Computed values

[DFT-LDA] rutile MoO2 [P42/mnm] (remark: doubtful: it includes the strain energy of another functional's geometry): formation energy = -2.15 eV/atom; vs lab value: formation enthalpy = -130 kcal/mol (tetragonal, TiO2 type, 298 K)
[MACE-MPA-0 (machine-learned potential)] BiPtRhCd [F-43m]: formation energy = -0.07 eV/atom
[PBE+D3] ZnMgO2 [P4/mmm], under uniaxial strain of -1.5% in the [100] direction: calculated smallest direct gap = 2.711 eV; vs lab value: ZnMgO2 (alloy, P63mc): band gap = 4.5 eV (film)
[DFT (PBE)] In2AlN3 [P-3m1]: lowest optical phonon at the zone centre (negative if imaginary) = 107.7 cm⁻¹
[DFT (PBEsol)] Cr2Zr3HfN6 [P-3m1], same cell size and shape as HfZr3Mo2N6 (remark: doubtful): density of states within about 0.4 eV of the Fermi level = 0.742 states/eV per atom
[DFT (PBEsol)] cubic perovskite MnRbF3 (remark: doubtful): hole mass (harmonic mean over directions) = 2.861 m_e
[SevenNet-0 (machine-learned potential)] SnTiO4 [Cmmm]: volume = 11.7 Å³/atom
[DFT (PBE)] Ru3Mo [P6_3/mmc], -1.5% equibiaxial strain in (0001): density of states within about 0.2 eV of the Fermi level = 0.946 states/eV per atom, energy relative to the unstrained cell = 13.26 meV/atom, mean in-plane stress, positive in tension = -10.04 GPa
[DFT (PBEsol)] GaCoFe2 [Fm-3m]: volume = 11.3 Å³/atom; vs lab value: volume = 11.99 Å³/atom (diffraction)
[r2SCAN meta-GGA] ZrCl4 [P2/c] (remark: doubtful): hole mass (harmonic mean over directions) = 1.878 m_e
[PET-OMAD-S (machine-learned potential)] 3R-InAgO2, -3.6% equibiaxial strain in (10-10): volume = 14.1 Å³/atom; vs lab value: unstrained InAgO2 (R-3m): volume = 14.63 Å³/atom (diffraction)
[DFT (PBEsol)] CuAuAg6In4 [Cm]: volume = 17.9 Å³/atom
[HSE06@PBE] WMoO6 [Imma], -1.5% biaxial strain in the (001) plane: calculated smallest direct gap = 1.783 eV
[PET-OMAD-S (machine-learned potential)] NbAgO3 [Cmcm], under uniaxial strain of +1% in the [001] direction: volume = 12.0 Å³/atom; vs lab value: unstrained NbAgO3 (Pbcm): volume = 12.15 Å³/atom (292 K, diffraction)
[LAK] VTiO4 [P-42_1m], +0.5% equibiaxial strain in (001): net magnetic moment = 0.17 μB/atom
[DFT (PBE)] W2MoO9 [Cmmm], under uniaxial strain of +3% in the [001] direction: volume = 15.7 Å³/atom